tetragonal perovskite BaTiO3 / rigid-ion Morse (force field) (remark: doubtful; without LO-TO splitting) / highest-frequency Γ mode without LO–TO splitting 644 cm^-1; vs measured: highest zone-centre phonon 519 cm⁻¹ (polycrystal, Raman)
Sc3YAl2N6 [Cm] / DFT (PBE) / me* 0.66 m_e
ZrS2 [Pca2_1] / PET-MAD-S 1.6 (machine-learned potential) / ΔEf -1.72 eV/atom; vs measured: ZrS2 (hexagonal, P-3m1): formation enthalpy -577.4 kJ/mol, or -1.995 eV/atom (298 K)
Co6ZrSiGe5 [P6mm], -1.5% biaxial strain in the (0001) plane / DFT-LDA (remark: doubtful: the average over energy may be far from the value at the Fermi level itself, and can even change the other way) / density of states within about 0.4 eV of the Fermi energy 0.703 states/eV per atom
WSnTe4 [Pmn2_1] / DFT-LDA / density of states within about 0.4 eV of the Fermi energy 0.546 states/eV per atom
CaF2 [Fm-3m], +2% biaxial strain in the (001) plane / DFT (PBEsol) / E(ε) − E(0) 5.088 meV per atom / ⟨σ∥⟩ (tension positive) 3.516 GPa
TaVN [P3m1], lattice fixed to that of TaNbN / DFT (PBE) / mean distance to the closest neighbouring atom 2.131 Å / mean distance between the vanadium site and the 3 closest atoms 2.091 Å
Ti3CN2 [P-3m1], +1.5% biaxial strain in the (0001) plane, other dimensions held / CHGNet 0.3.0 (machine-learned potential) (remark: without LO-TO splitting) / highest-frequency Γ mode without LO–TO splitting 542 cm^-1
Li2CaSi2O6 [R-3] / DFT (PBE) / mass per unit volume 2.309 g cm⁻³ / mean distance to the closest neighbouring atom 1.722 Å / unit cell dimension a 5.333 Å / lattice parameter c 18.05 Å / mean distance between the calcium site and the 6 closest atoms 2.377 Å
bcc Fe [Im-3m], under uniaxial strain of -2.4% in the [001] direction / DFT (PBE) / total magnetic moment per atom 2.08 μB/atom; vs measured: unstrained Fe (bcc, Im-3m): saturation moment per atom 2.2 μB (0 K)
ZrWMo2N4 [P-3m1], -2.4% equibiaxial strain in (0001) / DFT (PBE) / (0001) out-of-plane strain 1.304 %
AsI3 [R-3], +1.6% strain along the [1-100] axis, no transverse cell relaxation / rev-vdW-DF2 / E(ε) − E(0) 0.907 meV per atom / σ (uniaxial, tension positive) 0.534 GPa